Computed values

In6P5As (space group Pm, no. 6), (001) in-plane biaxial strain of +2% | GGA-PBEsol | cell volume per atom 26.6 Å³ per atom
GaVCGe (space group R3m, no. 160) | SevenNet-l3i5 (machine-learned potential) (remark: doubtful: it relaxed to a cell whose proportions differ from the given one's by over 8%) | cell volume per atom 14.3 Å³ per atom
ordered WSe0.5Te1.5 (space group P-3m1, no. 164), pressure: 1 GPa | SevenNet-0+D3(BJ) (machine-learned potential) | cell volume per atom 23.0 Å³ per atom
Sr2TiSnO6 (space group I4/m, no. 87), (001) in-plane biaxial strain of -2.4% | MACE-MPA-0 (machine-learned potential) | cell volume per atom 12.5 Å³ per atom
ordered SrZr0.5Ti0.5O3 (space group P4/mmm, no. 123), P4/mmm configuration, 33% heteroatomic pairs | GGA-PBEsol | cell volume per atom 13.0 Å³ per atom
TiMoN2 (space group P-6m2, no. 187), pressure: 4 GPa | GGA-PBEsol | cell volume per atom 9.4 Å³ per atom
ordered Ge0.75Si0.25O2 (space group C2/m, no. 12), +1% [001] uniaxial strain | PET-OMAD-S (machine-learned potential) | cell volume per atom 9.0 Å³ per atom
Mn6CdO8 (space group Fm-3m, no. 225) | PBE+U | cell volume per atom 15.1 Å³ per atom
Ba3ZnTa2O9 (space group P-3m1, no. 164) | r²SCAN | cell volume per atom 13.8 Å³ per atom
Ni2PCl (space group P-4m2, no. 115) | PET-OMat-S (machine-learned potential) | cell volume per atom 15.7 Å³ per atom
W4BO (space group I-4m2, no. 119) | GGA-PBE | cell volume per atom 12.7 Å³ per atom
K3Mo2O7Cl (space group P63/mmc) | GGA-PBEsol | cell volume per atom 18.2 Å³ per atom
Sr3ZrTi2O9 (space group P-3m1, no. 164), (11-20) in-plane biaxial strain of +0.75% | rigid-ion Morse (force field) | cell volume per atom 12.9 Å³ per atom
PtNi3Ge4 (space group Pm, no. 6), (001) in-plane biaxial strain of +4.5% | GGA-PBE | cell volume per atom 15.1 Å³ per atom
Mn5Co4Ni (space group P4/mmm, no. 123) | PET-OMat-S (machine-learned potential) | cell volume per atom 11.8 Å³ per atom
4H-SiC (space group P6_3mc, no. 186), relaxed at 12 GPa from form 1 of P63mc | AM05 | cell volume per atom 9.9 Å³ per atom; vs expt.: SiC (R3m) at ambient pressure: volume = 10.36 Å³/atom (diffraction)
Ag (space group Fm-3m) | SCC-DFTB (tight binding) | cell volume per atom 19.3 Å³ per atom; vs expt.: volume = 17.06 Å³/atom (diffraction)
InNbS4 (space group R-3m, no. 166), pressure: 10 GPa | LDA | cell volume per atom 17.7 Å³ per atom
simple cubic Sb, pressure: 1.5 GPa | LDA | cell volume per atom 27.5 Å³ per atom; vs expt.: Sb (Pm-3m) at ambient pressure: volume = 31.55 Å³/atom (diffraction)
Na2Co2C3O9 (space group Amm2, no. 38) | PBE+U | cell volume per atom 13.5 Å³ per atom
PbSi4CGe4 (space group R3m, no. 160), pressure: 2 GPa | GFN1-xTB (tight binding) | cell volume per atom 20.5 Å³ per atom
Pb2TiSnO6 (space group P4mm, no. 99), (110) in-plane biaxial strain of +2.4% | MACE-MPA-0 (machine-learned potential) | cell volume per atom 14.0 Å³ per atom
beta-Sn3N4, -3% [0001] uniaxial strain | GGA-PBE | cell volume per atom 16.9 Å³ per atom
PtAg (space group Pm-3m, no. 221) | GGA-PBE | cell volume per atom 16.6 Å³ per atom